In$_{2}$Ge$_{4}$O$_{11}$ in P-1, No. 2 was studied in rev-vdW-DF2 (remark: doubtful), where its hole effective mass (harmonic mean over directions) equals 6.029 m_0.

γ-MgH2 in Pbcn (+2% biaxial strain in the (001) plane, other dimensions held) was studied in TPSS, where its hole effective mass (harmonic mean over directions) equals 1.076 m_0.

cubic CsPbBr$_{3}$ was studied in GLLB-SC, where its hole effective mass (harmonic mean over directions) equals 0.194 m_0. Experiment gives CsPbBr3 (Pnma) a hole mass of 0.26 m_e (angle-resolved photoelectron spectroscopy).

Within PBEsol, ordered Hf$_{0.25}$Zr$_{0.75}$O$_{2}$ in Pmm2, No. 25 (remark: doubtful) is found to have a hole effective mass (harmonic mean over directions) of 1.724 m_0.

Within SCAN, Ga$_{8}$SnGeO$_{16}$ in P-1, No. 2 (-3% biaxial strain in (010), no Poisson relaxation) (remark: doubtful) is found to have a hole effective mass (harmonic mean over directions) of 3.064 m_0.

CaSO$_{4}$ in F-43m, No. 216 (uniaxial strain ε = -2% along [111]) was studied in PBEsol+D3(BJ) (remark: doubtful), where its hole effective mass (harmonic mean over directions) equals 3.464 m_0.

Within optB88-vdW, Ta$_{2}$O$_{5}$ in Pmm2, No. 25 is found to have a hole effective mass (harmonic mean over directions) of 1.820 m_0.

MgZn$_{2}$Se$_{3}$ in P3m1, No. 156 was studied in revPBE, where its hole effective mass (harmonic mean over directions) equals 0.370 m_0.

alpha-Cr$_{2}$O$_{3}$ (uniaxial strain ε = +1.5% along [11-20]) was studied in PBEsol (remark: doubtful), where its hole effective mass (harmonic mean over directions) equals 2.517 m_0.

WMo$_{3}$S$_{3}$Te$_{5}$ in Pm, No. 6 was studied in rev-vdW-DF2, where its hole effective mass (harmonic mean over directions) equals 2.121 m_0.

Within r2SCAN, BaHgGeSe$_{4}$ in Ama2, No. 40 (sheared by +5.4% between the [001] and [010] axes) is found to have a hole effective mass (harmonic mean over directions) of 0.789 m_0, an energy relative to the unstrained structure of 5.793 meV per atom and a τ$_{shear}$ of 1.113 GPa.

Ba2TiZrO6 in P4/mmm (at 4.5 GPa) was studied in PBEsol (remark: doubtful), where its hole effective mass (harmonic mean over directions) equals 1.157 m_0.